Relaxed structures from a DFT study of vanadium (V, which isn't a vacancy) on B's site in BAs (F-43m)

They can include metastable forms and reference structures, such as a clean host or a free molecule. Learned potentials proposed many of the starting structures, and made any amorphous part.

A periodic cell (As27B26V, charge +2), relaxed in r2SCAN with forces of up to 0.15 eV/Å left:
54
Lattice="-7.1767 0 7.1767 0 7.1767 7.1767 -7.1767 7.1767 0" pbc="T T T"
B -2.388 2.405 0.02
B -4.772 4.79 0.021
B -4.78 2.398 2.406
B -7.154 4.79 2.418
B -2.41 4.769 2.371
B -9.565 7.203 2.418
As -3.585 3.593 3.59
As -5.969 6.002 3.599
As -8.353 8.388 3.6
B -7.156 2.412 4.795
B -2.403 2.383 4.773
B -9.558 4.796 4.802
B -4.799 4.774 4.77
B -11.94 7.203 4.795
B -7.167 7.188 4.8
B -4.767 9.586 4.821
As -5.971 3.602 5.995
As -8.361 5.993 5.99
As -3.689 5.986 5.987
As -10.752 8.383 5.994
As -5.972 8.383 5.991
As -8.369 10.671 5.986
V -1.122 6.05 6.06
B -4.769 2.408 7.176
B -7.169 4.797 7.187
B -2.405 4.787 7.17
B -9.557 7.186 7.186
B -4.788 7.211 7.216
B -7.146 9.57 7.214
As -8.352 3.598 8.38
As -10.756 6.001 8.377
As -5.971 5.992 8.376
As -13.13 8.403 8.42
As -8.364 8.383 8.376
As -3.574 8.389 8.39
As -10.763 10.768 8.422
As -5.966 10.78 8.391
As -8.321 13.212 8.47
B -4.771 4.825 9.585
B -11.94 7.185 9.59
B -7.149 7.206 9.562
B -14.342 9.591 9.592
B -9.531 9.584 9.586
As -8.366 5.986 10.65
As -10.757 8.413 10.775
As -5.971 8.385 10.781
As -13.117 10.771 10.774
As -8.36 10.784 10.787
As -10.748 13.17 10.786
B -7.183 4.789 11.923
B -9.565 7.162 11.935
As -8.311 8.448 13.221
As -10.745 10.786 13.177
As -13.082 13.218 13.217

A periodic cell (As27B26V), relaxed in r2SCAN with forces of up to 0.14 eV/Å left:
54
Lattice="-7.1767 0 7.1767 0 7.1767 7.1767 -7.1767 7.1767 0" pbc="T T T"
B -4.773 2.408 2.404
B -7.174 4.793 2.406
B -9.567 7.18 2.405
As -3.574 3.606 3.585
As -5.974 6.002 3.58
As -8.353 8.38 3.579
B -7.159 2.413 4.804
B -2.387 2.387 4.769
B -9.559 4.796 4.803
B -4.795 4.791 4.768
B -11.939 7.198 4.803
B -7.167 7.188 4.793
As -5.962 3.603 5.988
As -8.361 5.993 5.987
As -3.679 5.959 6.013
V -1.161 6.015 6.033
As -10.75 8.392 5.987
As -5.972 8.383 5.99
As -8.397 10.679 6.011
B -9.555 2.41 7.187
B -11.945 4.806 7.188
B -7.163 4.799 7.188
B -9.554 7.191 7.188
B -4.781 7.201 7.21
B -11.944 9.585 7.189
B -7.153 9.577 7.209
B -9.63 11.912 7.198
As -13.159 8.367 8.341
As -8.356 3.597 8.38
As -10.757 5.999 8.381
As -5.966 5.994 8.382
As -8.359 8.387 8.381
As -3.57 8.389 8.38
As -10.779 10.749 8.433
As -5.966 10.79 8.38
As -8.36 13.173 8.411
B -9.564 4.792 9.549
B -11.948 7.201 9.575
B -7.137 7.216 9.561
B -14.328 9.58 9.572
B -9.542 9.57 9.606
B -11.961 11.987 9.605
As -8.348 6.003 10.64
As -10.757 8.383 10.795
As -5.96 8.394 10.783
As -13.151 10.769 10.791
As -8.359 10.776 10.789
As -10.757 13.171 10.788
B -7.158 4.853 11.94
B -9.507 7.182 11.947
B -11.946 9.586 11.992
As -10.752 10.782 13.177
As -8.253 8.445 13.281
As -13.083 13.282 13.279

A periodic cell (As27B26V, atomic moments summing to 1.6 μB), relaxed in r2SCAN with forces of up to 0.22 eV/Å left:
54
Lattice="-7.1767 0 7.1767 0 7.1767 7.1767 -7.1767 7.1767 0" pbc="T T T"
B -4.772 2.408 2.409
B -7.167 4.786 2.421
B -9.57 7.19 2.421
As -3.574 3.603 3.597
As -5.968 5.997 3.592
As -8.357 8.386 3.592
B -7.163 2.419 4.797
B -9.562 4.794 4.798
B -4.79 4.789 4.784
B -11.934 7.194 4.795
B -7.168 7.186 4.799
B -9.564 9.566 4.785
As -5.967 3.6 5.989
As -8.365 5.989 5.988
As -3.667 6 5.992
As -10.754 8.387 5.988
As -5.97 8.384 5.99
As -8.353 10.688 5.991
V -1.13 6.054 6.083
B -9.568 2.418 7.185
B -11.938 4.79 7.184
B -7.167 4.798 7.189
B -9.557 7.187 7.189
B -4.787 7.208 7.214
B -11.958 9.573 7.186
B -7.145 9.568 7.213
B -9.595 11.936 7.206
As -8.36 3.596 8.382
As -10.759 5.994 8.381
As -5.971 5.993 8.383
As -13.163 8.371 8.37
As -8.361 8.383 8.383
As -3.571 8.391 8.385
As -10.77 10.761 8.403
As -5.965 10.786 8.385
As -8.332 13.202 8.464
B -9.566 4.789 9.565
B -11.957 7.195 9.574
B -7.146 7.207 9.575
B -14.333 9.576 9.575
B -9.548 9.579 9.588
B -11.951 11.983 9.588
As -8.355 5.998 10.69
As -10.765 8.388 10.764
As -5.964 8.391 10.785
As -13.145 10.764 10.762
As -8.36 10.776 10.782
As -10.757 13.171 10.781
B -9.568 7.226 11.941
B -14.294 11.964 11.942
B -11.949 9.583 11.981
As -8.313 8.46 13.219
As -10.755 10.778 13.17
As -13.074 13.215 13.21

A periodic cell (As27B26V, charge -2), relaxed in r2SCAN with forces of up to 0.13 eV/Å left:
54
Lattice="-7.1767 0 7.1767 0 7.1767 7.1767 -7.1767 7.1767 0" pbc="T T T"
B -4.772 2.407 2.405
B -7.183 4.797 2.403
B -9.56 7.17 2.403
As -3.576 3.602 3.588
As -5.968 5.99 3.583
As -8.364 8.386 3.582
B -7.172 2.405 4.81
B -9.56 4.795 4.799
B -4.794 4.785 4.788
B -11.944 7.185 4.806
B -7.167 7.188 4.793
B -9.57 9.561 4.787
As -5.961 3.589 5.988
As -8.363 5.992 5.99
As -3.686 5.972 6.003
V -1.154 6.027 6.004
As -10.764 8.395 5.988
As -5.968 8.386 5.992
As -8.39 10.668 6.006
B -9.555 2.406 7.165
B -11.948 4.805 7.167
B -7.165 4.793 7.192
B -9.561 7.19 7.192
B -4.789 7.199 7.206
B -11.947 9.585 7.214
B -7.152 9.566 7.205
B -9.599 11.928 7.186
As -13.176 8.357 8.345
As -8.367 3.588 8.382
As -10.765 5.99 8.384
As -5.967 5.994 8.386
As -8.358 8.389 8.385
As -3.567 8.384 8.373
As -10.756 10.78 8.414
As -5.969 10.791 8.373
As -8.301 13.229 8.4
B -9.562 4.793 9.565
B -11.95 7.209 9.584
B -7.142 7.212 9.567
B -14.322 9.583 9.584
B -9.55 9.577 9.604
B -11.957 11.981 9.607
As -8.344 6.013 10.654
As -10.737 8.365 10.794
As -5.965 8.389 10.785
As -13.173 10.794 10.795
As -8.35 10.773 10.783
As -10.757 13.181 10.783
B -7.147 4.845 11.973
B -9.526 7.187 11.967
B -11.95 9.585 11.979
As -10.757 10.776 13.172
As -13.088 13.276 13.25
As -8.247 8.435 13.265

A periodic cell (As27B26V, charge -1, atomic moments summing to 0.8 μB), relaxed in r2SCAN with forces of up to 0.13 eV/Å left:
54
Lattice="-7.1767 0 7.1767 0 7.1767 7.1767 -7.1767 7.1767 0" pbc="T T T"
B -4.772 2.409 2.406
B -7.179 4.795 2.408
B -9.565 7.175 2.408
As -3.573 3.607 3.59
As -5.97 5.997 3.583
As -8.357 8.384 3.582
B -7.168 2.411 4.805
B -9.56 4.794 4.801
B -4.792 4.793 4.782
B -11.941 7.188 4.803
B -7.167 7.188 4.795
B -9.561 9.566 4.782
As -5.962 3.597 5.987
As -8.362 5.992 5.988
As -3.676 5.973 6.014
V -1.151 6.031 6.026
As -10.755 8.393 5.986
As -5.968 8.385 5.991
As -8.381 10.686 6.013
B -9.558 2.411 7.178
B -11.945 4.804 7.178
B -7.164 4.796 7.19
B -9.557 7.19 7.19
B -4.786 7.202 7.212
B -11.951 9.579 7.199
B -7.151 9.571 7.21
B -9.616 11.92 7.207
As -13.17 8.36 8.338
As -8.362 3.593 8.381
As -10.762 5.994 8.382
As -5.967 5.994 8.385
As -8.359 8.387 8.384
As -3.568 8.388 8.38
As -10.772 10.758 8.416
As -5.967 10.791 8.379
As -8.341 13.192 8.408
B -9.563 4.793 9.555
B -11.952 7.206 9.578
B -7.139 7.213 9.563
B -14.325 9.579 9.575
B -9.549 9.573 9.602
B -11.957 11.98 9.602
As -8.346 6.005 10.648
As -10.747 8.373 10.79
As -5.963 8.392 10.785
As -13.159 10.779 10.786
As -8.356 10.775 10.785
As -10.757 13.175 10.785
B -7.149 4.841 11.944
B -9.518 7.188 11.948
B -11.947 9.584 11.982
As -10.757 10.778 13.173
As -8.256 8.445 13.273
As -13.087 13.269 13.262

A periodic cell (As27B26V, charge -1, atomic moments summing to 2.3 μB), relaxed in r2SCAN with forces of up to 0.18 eV/Å left:
54
Lattice="-7.1767 0 7.1767 0 7.1767 7.1767 -7.1767 7.1767 0" pbc="T T T"
B -4.772 2.408 2.408
B -7.17 4.79 2.425
B -9.568 7.187 2.425
As -3.57 3.607 3.596
As -5.966 6.003 3.583
As -8.351 8.387 3.584
B -7.163 2.423 4.8
B -9.56 4.796 4.802
B -4.787 4.794 4.787
B -11.932 7.195 4.8
B -7.167 7.186 4.798
B -9.558 9.567 4.788
As -5.96 3.595 5.993
As -8.362 5.992 5.991
As -3.656 6.003 5.991
As -10.757 8.394 5.993
As -5.969 8.385 5.99
As -8.35 10.698 5.991
V -1.121 6.058 6.073
B -9.563 2.42 7.184
B -11.937 4.796 7.186
B -7.164 4.795 7.19
B -9.558 7.19 7.191
B -4.784 7.207 7.214
B -11.96 9.569 7.214
B -7.147 9.57 7.214
B -9.602 11.932 7.255
As -13.195 8.331 8.315
As -8.353 3.59 8.385
As -10.762 6 8.386
As -5.968 5.992 8.385
As -8.362 8.386 8.385
As -3.565 8.39 8.386
As -10.781 10.75 8.387
As -5.966 10.793 8.386
As -8.386 13.149 8.463
B -9.559 4.795 9.566
B -11.964 7.22 9.568
B -7.146 7.207 9.577
B -14.309 9.564 9.565
B -9.554 9.583 9.589
B -11.948 11.976 9.59
As -8.352 6.002 10.705
As -10.77 8.384 10.758
As -5.963 8.393 10.786
As -13.147 10.761 10.758
As -8.356 10.775 10.782
As -10.758 13.175 10.783
B -9.576 7.27 11.945
B -14.259 11.956 11.945
B -11.947 9.585 11.981
As -8.334 8.459 13.191
As -10.755 10.78 13.173
As -13.075 13.208 13.197

A periodic cell (As27B26V, charge +1, atomic moments summing to 0.9 μB), relaxed in r2SCAN with forces of up to 0.19 eV/Å left:
54
Lattice="-7.1767 0 7.1767 0 7.1767 7.1767 -7.1767 7.1767 0" pbc="T T T"
B -4.776 2.405 2.403
B -7.165 4.786 2.415
B -9.57 7.192 2.415
As -3.579 3.6 3.588
As -5.972 6 3.588
As -8.353 8.383 3.588
B -7.154 2.418 4.798
B -2.393 2.384 4.77
B -9.559 4.796 4.802
B -4.796 4.785 4.769
B -11.935 7.203 4.796
B -7.168 7.186 4.796
B -4.769 9.585 4.815
As -5.966 3.604 5.991
As -8.362 5.992 5.988
As -3.679 5.977 5.994
As -10.75 8.388 5.99
As -5.973 8.383 5.988
As -8.379 10.677 5.992
V -1.142 6.036 6.064
B -9.562 2.414 7.195
B -11.941 4.795 7.193
B -7.165 4.8 7.188
B -2.431 4.756 7.185
B -9.554 7.189 7.188
B -4.784 7.207 7.212
B -11.947 9.583 7.181
B -7.149 9.573 7.211
As -8.354 3.6 8.381
As -10.755 5.999 8.38
As -5.969 5.993 8.38
As -13.151 8.382 8.377
As -8.362 8.384 8.38
As -3.572 8.39 8.384
As -10.772 10.757 8.425
As -5.966 10.786 8.383
As -8.345 13.189 8.456
B -9.57 4.785 9.557
B -4.778 4.815 9.593
B -11.95 7.191 9.576
B -7.143 7.211 9.568
B -14.336 9.583 9.577
B -9.539 9.576 9.594
As -8.354 5.996 10.669
As -10.766 8.396 10.776
As -5.963 8.392 10.782
As -13.136 10.761 10.775
As -8.361 10.777 10.788
As -10.755 13.17 10.787
B -7.142 4.807 11.939
B -9.55 7.201 11.945
As -8.29 8.456 13.243
As -10.749 10.782 13.174
As -13.076 13.238 13.234

A periodic cell (As27B26V, charge +1, atomic moments summing to 2.3 μB), relaxed in r2SCAN with forces of up to 0.29 eV/Å left:
54
Lattice="-7.1767 0 7.1767 0 7.1767 7.1767 -7.1767 7.1767 0" pbc="T T T"
B -2.406 0.018 2.425
B -4.771 2.408 2.409
B -7.162 4.773 2.424
B -4.789 7.172 2.383
As -3.574 3.603 3.598
As -5.972 5.991 3.602
As -8.362 8.383 3.601
B -7.161 2.429 4.784
B -2.385 2.4 4.785
B -9.563 4.793 4.793
B -4.777 4.792 4.784
B -11.925 7.197 4.782
B -7.168 7.187 4.797
As -5.97 3.611 5.984
As -8.366 5.989 5.987
As -3.654 6.006 6.004
As -10.745 8.384 5.983
As -5.972 8.382 5.992
As -8.347 10.699 6.002
V -1.087 6.097 6.12
B -9.576 2.425 7.185
B -4.795 2.384 7.151
B -11.931 4.781 7.185
B -7.168 4.801 7.186
B -9.554 7.187 7.186
B -4.787 7.212 7.213
B -7.142 9.567 7.213
B -9.607 11.92 7.212
As -8.365 3.605 8.379
As -10.751 5.988 8.377
As -5.973 5.994 8.381
As -13.131 8.406 8.407
As -8.36 8.381 8.381
As -3.574 8.393 8.386
As -10.778 10.754 8.419
As -5.962 10.781 8.386
As -8.375 13.159 8.511
B -7.178 2.393 9.564
B -9.565 4.79 9.572
B -4.783 4.806 9.582
B -7.144 7.21 9.571
B -9.549 9.572 9.582
As -8.351 6 10.699
As -10.768 8.395 10.765
As -5.965 8.391 10.784
As -13.139 10.761 10.763
As -8.363 10.775 10.783
As -10.758 13.168 10.782
B -9.577 7.227 11.932
B -14.292 11.956 11.937
B -11.953 9.58 11.977
As -8.34 8.495 13.19
As -10.754 10.778 13.168
As -13.041 13.184 13.179

A periodic cell (As27B26V, charge -1, atomic moments summing to 2.3 μB), relaxed in r2SCAN with forces of up to 0.27 eV/Å left:
54
Lattice="-7.1767 0 7.1767 0 7.1767 7.1767 -7.1767 7.1767 0" pbc="T T T"
V -1.063 1.084 1.079
As -3.565 3.592 3.552
As -5.96 5.987 3.553
As -8.342 8.373 3.639
B -2.379 2.406 4.774
B -9.55 4.79 4.768
B -4.764 4.789 4.759
B -7.14 7.166 4.78
As -5.955 3.587 5.95
As -3.559 5.98 5.947
As -8.347 10.782 5.948
As -8.354 5.985 5.96
As -10.753 8.374 5.951
As -5.96 8.38 5.96
B -7.135 4.801 7.144
B -4.771 7.164 7.142
B -4.742 2.411 7.154
B -9.551 7.187 7.16
B -7.162 9.578 7.159
B -9.561 11.945 7.156
As -8.346 3.657 8.329
As -10.76 5.985 8.338
As -5.956 5.986 8.35
As -3.629 8.375 8.332
As -10.747 10.772 8.349
As -5.961 10.789 8.335
As -13.044 8.404 8.362
As -8.356 8.382 8.353
As -8.384 13.072 8.369
B -9.554 4.803 9.544
B -4.777 9.584 9.543
B -4.764 4.791 9.553
B -11.925 7.19 9.563
B -7.157 7.184 9.55
B -14.263 9.619 9.591
B -9.551 9.577 9.556
B -7.166 11.951 9.564
B -9.597 14.294 9.592
As -8.352 5.981 10.744
As -10.745 8.378 10.747
As -5.953 8.376 10.742
As -8.351 10.768 10.748
As -13.138 10.805 10.775
As -10.78 13.165 10.777
B -9.557 7.186 11.923
B -11.942 9.576 11.945
B -7.155 9.583 11.921
B -14.307 11.993 11.962
B -11.964 14.336 11.963
As -8.33 8.36 13.042
As -10.77 10.795 13.136
As -13.22 13.248 13.196
B -9.571 9.599 14.239
B -11.972 11.999 14.292

A periodic cell (As27B26V, charge -1, atomic moments summing to 0.8 μB), relaxed in r2SCAN with forces of up to 0.26 eV/Å left:
54
Lattice="-7.1767 0 7.1767 0 7.1767 7.1767 -7.1767 7.1767 0" pbc="T T T"
V -1.148 1.149 1.108
As -3.567 3.598 3.542
As -5.962 5.995 3.545
As -8.373 8.367 3.623
B -2.384 2.412 4.77
B -9.543 4.769 4.784
B -4.766 4.795 4.752
B -7.146 7.178 4.767
As -5.955 3.59 5.939
As -3.566 5.987 5.945
As -8.352 5.989 5.956
As -10.755 8.38 5.953
As -5.963 8.379 5.961
As -8.352 10.784 5.953
B -7.123 4.813 7.133
B -4.779 7.161 7.145
B -4.754 2.415 7.154
B -2.385 4.79 7.162
B -9.552 7.189 7.157
B -7.165 9.579 7.158
As -8.294 3.702 8.349
As -10.763 5.989 8.334
As -5.963 10.789 8.333
As -8.357 13.125 8.343
As -5.955 5.984 8.353
As -3.672 8.329 8.374
As -13.087 8.408 8.354
As -8.355 8.38 8.353
As -10.747 10.773 8.352
B -9.557 4.808 9.536
B -11.936 7.201 9.549
B -4.785 9.589 9.543
B -7.084 2.486 9.554
B -2.463 7.147 9.597
B -7.159 7.182 9.553
B -9.552 9.575 9.556
B -11.944 11.957 9.557
B -7.171 11.966 9.552
As -8.357 5.975 10.742
As -10.745 8.376 10.746
As -5.952 8.378 10.741
As -8.351 10.766 10.746
As -13.134 10.788 10.795
As -10.773 13.134 10.79
B -9.556 7.181 11.92
B -7.152 9.572 11.924
B -11.927 9.568 11.96
B -14.312 11.987 11.959
B -11.958 14.342 11.957
As -8.265 8.282 13.034
As -10.734 10.758 13.166
As -13.21 13.23 13.188
B -9.491 9.544 14.255
B -11.955 11.983 14.291

A periodic cell (As64B63V, charge +2), relaxed in r2SCAN with forces of up to 0.14 eV/Å left:
128
Lattice="-9.5689 0 9.5689 0 9.5689 9.5689 -9.5689 9.5689 0" pbc="T T T"
B -2.397 2.397 0.002
B -4.786 4.787 0.005
B -7.174 7.18 0.005
B -2.393 0.006 2.39
B -2.397 4.773 2.381
B -9.56 7.179 2.392
B -4.792 7.172 2.385
As -3.591 3.58 3.578
As -5.989 5.977 3.578
As -8.364 8.382 3.59
As -10.757 10.769 3.588
B -2.428 7.138 4.742
B -4.784 0.008 4.783
B -2.398 2.383 4.773
B -9.562 4.787 4.781
B -4.802 4.767 4.763
B -0.009 4.785 4.785
B -11.959 7.18 4.781
B -7.183 7.171 4.775
B -9.571 9.566 4.782
B -4.783 9.564 4.784
B -7.175 11.963 4.789
As -5.988 3.58 5.974
As -8.371 5.982 5.98
As -3.611 5.958 5.957
As -10.765 8.373 5.98
As -5.997 8.374 5.964
As -13.155 10.765 5.981
As -8.375 10.762 5.977
As -10.764 13.136 5.963
B -2.429 4.742 7.136
B -4.825 7.139 7.139
B -0.016 7.146 7.141
B -2.429 9.559 7.14
B -7.174 0.009 7.172
B -9.562 2.399 7.167
B -4.792 2.385 7.167
B -11.96 4.785 7.176
B -7.184 4.773 7.168
B -14.354 7.179 7.176
B -9.57 7.174 7.172
B -11.963 9.566 7.173
B -7.181 9.566 7.174
B -9.572 11.954 7.174
B -4.785 11.968 7.194
B -7.172 14.356 7.196
As -3.721 8.359 8.349
As -10.784 15.417 8.349
As -8.367 3.589 8.382
As -10.765 5.982 8.371
As -6 5.963 8.372
As -13.155 8.371 8.371
As -8.377 8.369 8.368
V -1.162 8.398 8.402
As -15.545 10.77 8.377
As -10.766 10.758 8.369
As -5.995 10.769 8.368
As -13.172 13.139 8.372
As -8.368 13.141 8.367
B -2.425 7.147 9.549
B -9.571 4.783 9.564
B -4.782 4.785 9.557
B -11.964 7.173 9.566
B -7.181 7.174 9.563
B -14.353 9.566 9.563
B -9.57 9.565 9.565
B -4.809 9.585 9.584
B -16.744 11.957 9.575
B -11.962 11.955 9.562
B -7.177 11.96 9.573
B -9.555 14.329 9.579
As -10.753 3.588 10.767
As -13.157 5.981 10.765
As -8.374 5.978 10.761
As -15.545 8.383 10.771
As -10.768 8.369 10.758
As -5.997 8.37 10.767
As -17.944 10.753 10.76
As -13.158 10.762 10.759
As -8.377 10.761 10.758
As -3.589 10.768 10.763
As -10.768 13.142 10.765
As -15.549 13.157 10.771
As -5.983 13.157 10.761
As -13.172 15.536 10.789
As -8.375 15.552 10.759
As -10.711 17.996 10.813
B -7.173 4.79 11.961
B -9.572 7.174 11.953
B -4.782 7.199 11.964
B -16.742 9.582 11.962
B -11.962 9.565 11.953
B -7.178 9.576 11.957
B -19.127 11.957 11.96
B -14.346 11.963 11.958
B -9.562 11.96 11.956
B -4.791 11.959 11.955
B -11.939 14.357 11.962
B -7.182 14.35 11.953
As -10.763 5.963 13.136
As -13.171 8.374 13.139
As -8.368 8.369 13.139
As -10.767 10.769 13.139
As -15.547 10.775 13.156
As -5.981 10.763 13.154
As -17.933 13.158 13.155
As -13.157 13.162 13.155
As -8.375 13.158 13.152
As -15.546 15.551 13.158
As -10.76 15.554 13.163
As -13.155 17.948 13.165
B -9.553 9.583 14.326
B -11.94 11.969 14.349
B -7.18 11.959 14.343
B -7.17 7.199 14.353
B -14.347 14.36 14.355
As -10.787 8.357 15.417
As -13.173 10.795 15.53
As -8.373 10.767 15.545
As -15.547 13.163 15.546
As -10.761 13.17 15.547
As -17.914 15.536 15.531
As -15.539 17.948 15.55
As -13.153 15.555 15.551
As -13.157 13.169 17.943
As -15.541 15.554 17.944
As -10.731 10.825 17.969
As -17.891 17.996 17.99

A periodic cell (As64B63V, atomic moments summing to 1.6 μB), relaxed in r2SCAN:
128
Lattice="-9.5689 0 9.5689 0 9.5689 9.5689 -9.5689 9.5689 0" pbc="T T T"
B -9.566 7.168 2.411
B -11.967 9.569 2.409
As -3.586 3.585 3.586
As -5.982 5.981 3.586
As -8.364 8.375 3.59
As -10.76 10.771 3.589
B -4.789 4.778 4.778
B 0 4.776 4.774
B -11.961 7.176 4.784
B -7.182 7.174 4.783
B -2.41 7.158 4.76
B -9.569 9.567 4.783
B -4.795 9.567 4.774
B -11.961 11.955 4.782
B -7.179 11.958 4.781
As -5.982 3.585 5.981
As -8.374 5.977 5.98
As -3.593 5.973 5.973
As -10.764 8.371 5.98
As -5.99 8.372 5.971
As -13.158 10.763 5.98
As -8.374 10.762 5.979
As -10.764 13.147 5.97
B -9.571 2.408 7.163
B -7.183 4.778 7.177
B -2.409 4.759 7.158
B -9.57 7.174 7.175
B -4.808 7.158 7.157
B -16.728 9.566 7.165
B -11.962 9.567 7.175
B -7.179 9.567 7.176
B -14.358 11.954 7.177
B -9.569 11.959 7.176
B -4.788 11.964 7.179
B -7.172 14.349 7.18
As -8.37 3.582 8.377
As -10.765 5.978 8.372
As -5.99 5.97 8.371
As -13.157 8.371 8.372
As -8.374 8.37 8.371
As -3.683 8.375 8.371
As -15.552 10.766 8.377
As -10.766 10.762 8.371
As -5.988 10.769 8.372
As -13.167 13.146 8.373
As -8.366 13.148 8.372
As -10.761 15.452 8.371
V -1.121 8.44 8.454
B -11.972 2.408 9.564
B -9.571 4.78 9.567
B -4.793 4.777 9.567
B -16.727 7.165 9.565
B -11.962 7.173 9.567
B -7.179 7.175 9.567
B -14.356 9.566 9.567
B -9.569 9.568 9.568
B -4.803 9.589 9.588
B -16.758 11.947 9.583
B -11.961 11.958 9.568
B -7.175 11.961 9.571
B -9.548 14.333 9.588
B -12.002 16.706 9.598
As -10.759 3.582 10.768
As -13.158 5.977 10.763
As -8.374 5.976 10.761
As -15.551 8.375 10.769
As -10.766 8.37 10.761
As -5.988 8.373 10.768
As -17.965 10.736 10.752
As -13.159 10.761 10.761
As -8.373 10.764 10.762
As -3.579 10.766 10.767
As -15.556 13.148 10.761
As -10.764 13.149 10.769
As -5.978 13.157 10.764
As -13.175 15.531 10.777
As -8.368 15.556 10.766
As -10.723 17.979 10.843
B -11.961 4.779 11.953
B -7.178 4.781 11.958
B -14.356 7.175 11.954
B -9.57 7.175 11.957
B -4.787 7.183 11.964
B -16.752 9.581 11.956
B -11.961 9.567 11.957
B -7.176 9.572 11.96
B -19.122 11.952 11.955
B -14.356 11.959 11.957
B -9.565 11.961 11.96
B -4.783 11.959 11.959
B -11.955 14.351 11.964
B -7.177 14.353 11.959
As -10.764 5.969 13.146
As -13.167 8.372 13.147
As -8.368 8.372 13.146
As -15.555 10.762 13.15
As -10.765 10.769 13.147
As -5.978 10.764 13.157
As -17.943 13.151 13.151
As -13.16 13.157 13.153
As -8.372 13.157 13.157
As -15.548 15.546 13.153
As -10.762 15.546 13.162
As -13.158 17.943 13.162
B -7.171 7.182 14.345
B -9.55 9.588 14.331
B -11.957 11.965 14.346
B -7.178 11.959 14.353
B -14.353 14.354 14.352
B -9.572 14.353 14.351
B -14.352 19.134 14.351
As -10.763 8.373 15.454
As -13.181 10.776 15.522
As -15.55 13.155 15.545
As -10.763 13.163 15.542
As -17.926 15.528 15.523
As -13.156 15.549 15.549
As -15.541 17.942 15.542
As -8.37 10.765 15.555
B -12.003 9.611 16.698
B -11.961 14.352 16.743
B -19.097 16.705 16.698
B -14.353 16.745 16.744
As -10.758 10.836 17.946
As -13.162 13.163 17.941
As -15.541 15.543 17.941
As -17.866 17.958 17.959
B -14.353 14.352 19.132

A periodic cell (As64B63V, charge -1, atomic moments summing to 2.3 μB), relaxed in r2SCAN:
128
Lattice="-9.5689 0 9.5689 0 9.5689 9.5689 -9.5689 9.5689 0" pbc="T T T"
V -1.099 1.101 1.095
B -4.799 2.403 2.399
B -2.403 4.801 2.399
As -3.589 3.59 3.586
As -5.981 5.982 3.581
As -8.37 8.37 3.572
As -10.757 10.757 3.66
B -2.402 2.403 4.796
B -4.786 4.787 4.782
B -7.178 7.179 4.779
B -9.549 9.55 4.797
As -5.981 3.586 5.977
As -8.371 5.979 5.975
As -3.585 5.982 5.978
As -10.763 8.368 5.982
As -5.979 8.372 5.975
As -13.165 10.765 5.983
As -8.367 10.764 5.982
As -10.764 13.165 5.983
B -7.179 4.783 7.175
B -9.566 7.177 7.172
B -4.782 7.179 7.175
B -11.961 9.569 7.175
B -7.176 9.567 7.172
B -14.357 11.958 7.18
B -9.569 11.962 7.175
B -11.957 14.357 7.18
As -8.37 3.577 8.366
As -10.764 5.987 8.363
As -5.978 5.978 8.368
As -13.161 8.374 8.37
As -8.373 8.373 8.369
As -3.576 8.37 8.366
As -15.557 10.755 8.362
As -10.766 10.767 8.371
As -5.986 10.764 8.363
As -13.159 13.159 8.37
As -8.374 13.162 8.369
As -10.755 15.558 8.362
B -9.55 4.802 9.546
B -4.801 9.551 9.546
B -4.785 4.786 9.572
B -11.962 7.179 9.565
B -7.176 7.177 9.562
B -14.358 9.571 9.566
B -9.569 9.57 9.566
B -16.723 11.972 9.567
B -11.963 11.964 9.567
B -7.179 11.962 9.565
B -9.57 14.36 9.566
B -11.971 16.724 9.567
As -10.757 3.666 10.754
As -13.166 5.987 10.761
As -8.367 5.987 10.759
As -15.558 8.366 10.751
As -10.767 8.374 10.763
As -5.986 8.368 10.759
As -17.856 10.788 10.784
As -13.16 10.765 10.76
As -8.374 10.767 10.762
As -3.664 10.757 10.754
As -15.543 13.163 10.757
As -10.764 13.161 10.76
As -5.987 13.166 10.761
As -13.162 15.544 10.757
As -8.365 15.558 10.751
As -10.786 17.858 10.782
B -7.172 4.79 11.956
B -14.357 7.185 11.954
B -9.569 7.179 11.957
B -4.789 7.173 11.956
B -16.723 9.572 11.967
B -11.963 9.572 11.959
B -7.178 9.57 11.957
B -19.063 12.012 12.007
B -14.354 11.963 11.958
B -9.572 11.964 11.959
B -11.962 14.355 11.958
B -7.184 14.357 11.954
B -9.571 16.724 11.967
B -12.01 19.062 12.006
As -10.764 5.987 13.162
As -13.159 8.374 13.155
As -8.374 8.374 13.156
As -15.544 10.762 13.158
As -10.764 10.764 13.155
As -5.987 10.765 13.161
As -17.933 13.191 13.186
As -13.157 13.158 13.153
As -8.374 13.159 13.155
As -10.762 15.544 13.158
As -15.551 15.552 13.157
As -13.19 17.934 13.186
B -11.962 11.963 14.349
B -14.353 14.354 14.35
B -9.576 14.355 14.35
B -9.564 4.801 14.365
B -11.957 7.185 14.353
B -7.178 7.178 14.354
B -14.354 9.577 14.35
B -9.57 9.571 14.354
B -4.8 9.565 14.365
B -16.741 11.961 14.354
B -7.184 11.958 14.353
B -11.96 16.742 14.354
As -13.162 10.762 15.539
As -15.552 13.161 15.548
As -10.761 13.163 15.539
As -13.16 15.553 15.547
As -10.754 8.366 15.553
As -8.366 10.755 15.553
As -17.948 15.562 15.557
As -15.561 17.948 15.557
B -11.971 9.572 16.719
B -14.358 11.961 16.737
B -9.571 11.972 16.718
B -16.746 14.36 16.743
B -11.96 14.359 16.737
B -14.359 16.747 16.743
B -19.102 16.761 16.756
B -16.759 19.102 16.756
As -10.788 10.788 17.852
As -13.19 13.191 17.929
As -15.561 15.561 17.945
As -18.001 18.002 17.997
B -12.011 12.012 19.059
B -14.369 14.37 19.13
B -16.76 16.761 19.098
